Simulation summary

Crystal; Space group; System; Functional; Result; experimental value
Ta2Re4W; C2/m; -; r2SCAN-L; mean density of states in a window of roughly ±0.2 eV centred on EF 0.686 states/eV per atom; -
C16H8F6O6S2; P-1; at 1.5 GPa; r2SCAN+D3(BJ); cell volume per atom 10.1 Å^3/atom; C16H8F6O6S2 (P-1) at ambient pressure: volume = 11.34 Å³/atom (100 K, diffraction)